KAgF6 [R-3m] by r2SCAN (remark: doubtful: two programs disagree under PBEsol) => cell parameter a 7.581 angstrom
orthorhombic LaYO3 [Pnma], at 6 GPa by r2SCAN => cell parameter a 6.030 angstrom, b 8.377 angstrom, c-axis length 5.819 angstrom, ρ_calc 6.232 g/cc, mean distance to the closest neighbouring atom 2.249 angstrom, shortest La nearest-neighbour distance 2.340 angstrom; vs expt.: LaYO3 (Pnma): a = 6.086, b = 8.511, c = 5.89 Å (powder, diffraction, on the paper's own axes)
Ag2AlAsS4 [P1] by PBEsol => cell parameter a 5.024 angstrom, b 5.965 angstrom, c-axis length 6.431 angstrom, ρ_calc 4.428 g/cc, mean distance to the closest neighbouring atom 2.324 angstrom, shortest S nearest-neighbour distance 2.201 angstrom
tetragonal V3B2 [P4/mbm] by r2SCAN => cell parameter a 5.701 angstrom, c-axis length 3.007 angstrom, ρ_calc 5.928 g/cc, mean distance to the closest neighbouring atom 2.081 angstrom; vs expt.: a = 5.745, c = 3.032 Å (D5a, tetragonal), density = 5.83 g/cm³ (X-ray)
monoclinic HgAl2Se2 [C2/m] by PBEsol => cell parameter a 6.423 angstrom, b 3.712 angstrom, c-axis length 11.39 angstrom, ρ_calc 5.134 g/cc, mean distance to the closest neighbouring atom 2.700 angstrom, Al–neighbour distance averaged over the 4 closest atoms 2.478 angstrom
trigonal InAl2N3 [P3m1], +1% uniaxial strain parallel to [0001] by r2SCAN => cell parameter a 3.220 angstrom, c-axis length 8.104 angstrom, ρ_calc 4.809 g/cc, mean distance to the closest neighbouring atom 1.925 angstrom, shortest N nearest-neighbour distance 1.862 angstrom, maximum distance from N to its first-shell neighbors 2.193 angstrom
anatase-type ZrO2 by HSE06 => cell parameter a 4.002 angstrom, c-axis length 10.69 angstrom, ρ_calc 4.782 g/cc, mean distance to the closest neighbouring atom 2.069 angstrom, shortest O nearest-neighbour distance 2.069 angstrom, maximum distance from O to its first-shell neighbors 2.146 angstrom; vs expt.: ZrO2 (baddeleyite, P21/c): density = 5.69 g/cm³ (pigment, specific gravity)
tetragonal Ca6AgAuIn4 [I4/mmm] by PBEsol => cell parameter a 5.270 angstrom, c-axis length 22.45 angstrom, ρ_calc 5.352 g/cc, mean distance to the closest neighbouring atom 3.201 angstrom
tetragonal CsHS [I4mm] by r2SCAN => cell parameter a 5.040 angstrom, c-axis length 7.985 angstrom, ρ_calc 2.717 g/cc, mean distance to the closest neighbouring atom 1.973 angstrom
rhombohedral MgZrN2 [R-3m] by r2SCAN => cell parameter a 3.212 angstrom, c-axis length 15.37 angstrom, ρ_calc 5.207 g/cc, mean distance to the closest neighbouring atom 2.238 angstrom, shortest Mg nearest-neighbour distance 2.286 angstrom, maximum distance from Mg to its first-shell neighbors 2.286 angstrom
rhombohedral SrCaZrPbO6 [R3], -1.6% uniaxial strain parallel to [1-100] by r2SCAN => cell parameter a 5.750 angstrom, c-axis length 14.48 angstrom, ρ_calc 6.206 g/cc, mean distance to the closest neighbouring atom 2.157 angstrom, shortest Ca nearest-neighbour distance 2.364 angstrom, maximum distance from Ca to its first-shell neighbors 2.468 angstrom
rhombohedral AuCu3 [R-3m] by r2SCAN => cell parameter a 5.288 angstrom, c-axis length 6.453 angstrom, ρ_calc 12.36 g/cc, mean distance to the closest neighbouring atom 2.638 angstrom, Au–neighbour distance averaged over the 12 closest atoms 2.641 angstrom
cubic Mg2Si [Fm-3m] by r2SCAN => cell parameter a 6.328 angstrom, ρ_calc 2.010 g/cc, mean distance to the closest neighbouring atom 2.740 angstrom, shortest Si nearest-neighbour distance 2.740 angstrom, maximum distance from Si to its first-shell neighbors 2.740 angstrom; vs expt.: a = 6.35 Å (cF12), density = 1.94 g/cm³ (cubic, 298 K)
Be2SSe [P-4m2], at 2 GPa by r2SCAN => cell parameter a 3.525 angstrom, c-axis length 4.981 angstrom, ρ_calc 3.462 g/cc, mean distance to the closest neighbouring atom 2.139 angstrom, shortest Be nearest-neighbour distance 2.120 angstrom, maximum distance from Be to its first-shell neighbors 2.198 angstrom
tetragonal MgAg2SiSe4 [I-42m], -1.5% uniaxial strain parallel to [001] by HSE06 => cell parameter a 5.815 angstrom, c-axis length 11.97 angstrom, ρ_calc 4.793 g/cc, mean distance to the closest neighbouring atom 2.419 angstrom, shortest Se nearest-neighbour distance 2.286 angstrom, maximum distance from Se to its first-shell neighbors 2.647 angstrom
cubic RbTaF6 [Fm-3m] by r2SCAN => cell parameter a 9.438 angstrom, ρ_calc 3.006 g/cc, mean distance to the closest neighbouring atom 2.020 angstrom
Ba2AlNbO6 [Fm-3m], +2.4% uniaxial strain along [111] by r2SCAN => cell parameter a 8.017 angstrom, ρ_calc 6.326 g/cc, mean distance to the closest neighbouring atom 2.155 angstrom, shortest Al nearest-neighbour distance 1.988 angstrom, maximum distance from Al to its first-shell neighbors 1.988 angstrom, strain averaged over the two transverse directions -0.433 %
orthorhombic ScGeSe3 [Cmc2_1], -0.5% equibiaxial strain in (010) by r²SCAN+rVV10 => cell parameter a 3.759 angstrom, b 18.99 angstrom, c-axis length 6.666 angstrom, ρ_calc 4.948 g/cc, mean distance to the closest neighbouring atom 2.560 angstrom, shortest Se nearest-neighbour distance 2.475 angstrom
hexagonal SrAl2As2 [P6_3/mmc] by r2SCAN => cell parameter a 4.036 angstrom, c-axis length 17.57 angstrom, ρ_calc 3.905 g/cc, mean distance to the closest neighbouring atom 2.658 angstrom
InAlN2 [R3m] by r2SCAN => cell parameter a 3.302 angstrom, c-axis length 16.43 angstrom, ρ_calc 5.455 g/cc, mean distance to the closest neighbouring atom 1.949 angstrom, shortest In nearest-neighbour distance 2.101 angstrom, maximum distance from In to its first-shell neighbors 2.181 angstrom
monoclinic Zn4S2SeTe [Pm], -0.8% uniaxial strain parallel to [100] by r2SCAN => cell parameter a 6.485 angstrom, b 3.995 angstrom, c-axis length 6.907 angstrom, ρ_calc 4.939 g/cc, mean distance to the closest neighbouring atom 2.386 angstrom, shortest Te nearest-neighbour distance 2.574 angstrom
orthorhombic KAuS [Pnma] by r2SCAN => cell parameter a 10.42 angstrom, b 6.077 angstrom, c-axis length 5.884 angstrom, ρ_calc 4.780 g/cc, mean distance to the closest neighbouring atom 2.600 angstrom
LaYCN2O2 [P3m1], at 10 GPa by HSE06 => cell parameter a 3.752 angstrom, c-axis length 8.114 angstrom, ρ_calc 5.032 g/cc, mean distance to the closest neighbouring atom 1.800 angstrom, shortest N nearest-neighbour distance 1.214 angstrom, maximum distance from N to its first-shell neighbors 1.217 angstrom
zinc blende BeO by r2SCAN => cell parameter a 3.801 angstrom, ρ_calc 3.024 g/cc, mean distance to the closest neighbouring atom 1.646 angstrom, shortest Be nearest-neighbour distance 1.646 angstrom, maximum distance from Be to its first-shell neighbors 1.646 angstrom; vs expt.: BeO (wurtzite, P63mc): density = 3.01 g/cm³ (X-ray density)
trigonal TiMnTe4 [P-3m1] by r²SCAN+rVV10 => cell parameter a 3.833 angstrom, c-axis length 12.78 angstrom, ρ_calc 6.261 g/cc, mean distance to the closest neighbouring atom 2.732 angstrom, shortest Ti nearest-neighbour distance 2.774 angstrom, maximum distance from Ti to its first-shell neighbors 2.774 angstrom
AlBP2 [Pmn21] by r2SCAN => cell parameter a 3.474 angstrom, b 6.324 angstrom, c-axis length 5.739 angstrom, ρ_calc 2.627 g/cc, mean distance to the closest neighbouring atom 2.077 angstrom
low quartz (SiO2) by r2SCAN => cell parameter a 4.921 angstrom, c-axis length 5.417 angstrom, ρ_calc 2.635 g/cc, mean distance to the closest neighbouring atom 1.612 angstrom, shortest O nearest-neighbour distance 1.612 angstrom, maximum distance from O to its first-shell neighbors 1.616 angstrom; vs expt.: a = 4.913, c = 5.404 Å (quartz (low, below 573 C)), density = 2.6 g/cm³ (α-quartz, single crystal)
monoclinic HgCN2 [P2_1/c], +2.4% uniaxial strain parallel to [001] by r²SCAN+rVV10 => cell parameter a 5.502 angstrom, b 6.974 angstrom, c-axis length 6.886 angstrom, ρ_calc 6.567 g/cc, mean distance to the closest neighbouring atom 1.434 angstrom, shortest N nearest-neighbour distance 1.187 angstrom; vs expt.: HgCN2 (P21/c): a = 5.552 Å (diffraction by Liu et al., on the paper's own axes)
KAlSiO4 [I-4] by r2SCAN => cell parameter a 5.323 angstrom, c-axis length 7.594 angstrom, ρ_calc 2.442 g/cc, mean distance to the closest neighbouring atom 1.803 angstrom; vs expt.: KAlSiO4 (kaliophilite): density = 2.65 g/cm³ (X-ray density)
orthorhombic TeO3 [Pnna] by r2SCAN => cell parameter a 5.141 angstrom, b 4.819 angstrom, c-axis length 8.363 angstrom, ρ_calc 5.630 g/cc, mean distance to the closest neighbouring atom 1.921 angstrom, Te–neighbour distance averaged over the 6 closest atoms 1.938 angstrom; vs expt.: TeO3 (α): density = 5.07 g/cm³
Ag3SO4F [P-43m], at 16 GPa by HSE06 => cell parameter a 4.782 angstrom, ρ_calc 6.661 g/cc, mean distance to the closest neighbouring atom 1.859 angstrom, shortest O nearest-neighbour distance 1.461 angstrom, maximum distance from O to its first-shell neighbors 1.461 angstrom, dilatation ΔV/V -15.41 %
VPd [Pmma], +1.5% uniaxial strain along [100] by PBEsol => cell parameter a 4.387 angstrom, b 2.644 angstrom, c-axis length 4.734 angstrom, ρ_calc 9.517 g/cc, mean distance to the closest neighbouring atom 2.644 angstrom, shortest Pd nearest-neighbour distance 2.644 angstrom